* RbNaCoMnSe$_{3}$ in C2/m: r2SCAN meta-GGA calculated E$_{g}$^dir 1.33 eV
* Cs$_{2}$BaTiSe$_{5}$ in Pnma: HSE06 hybrid DFT calculated E$_{g}$^dir 2.21 eV, calculated band gap in the presence of spin-orbit coupling 2.16 eV
* MgMn2MoO6 in R3: r²SCAN+U calculated E$_{g}$^dir 1.39 eV
* NiSc$_{2}$O$_{5}$ in P4$_{2}$/mbc: r²SCAN+U calculated E$_{g}$^dir 1.30 eV
* alpha-silver metavanadate: HSE06 hybrid DFT calculated E$_{g}$^dir 3.18 eV, calculated band gap in the presence of spin-orbit coupling 3.13 eV
* α-niobium dioxide: HSE06 hybrid DFT calculated E$_{g}$^dir 1.64 eV
* scandium oxide in Ibam, treated as non-magnetic: r2SCAN meta-GGA calculated E$_{g}$^dir 4.25 eV [lab value: Sc2O3 (Ia-3): band gap = 6.3 eV]
* NaRuO3 in R-3: HSE06 hybrid DFT calculated E$_{g}$^dir 2.39 eV, density 4.65 g/cm³, energy relative to the most stable decomposition products -16 meV per atom
* Ca$_{3}$V$_{2}$O$_{7}$ in Cmc2$_{1}$: r²SCAN+U calculated E$_{g}$^dir 0.39 eV
* InGeO in P2$_{1}$/m: r2SCAN meta-GGA calculated E$_{g}$^dir 1.07 eV
* K2CoO3 in P21/m: HSE06 hybrid DFT calculated E$_{g}$^dir 3.14 eV
* CuSnCl$_{3}$ in R-3c: HSE06 hybrid DFT calculated E$_{g}$^dir 3.11 eV, calculated band gap in the presence of spin-orbit coupling 2.94 eV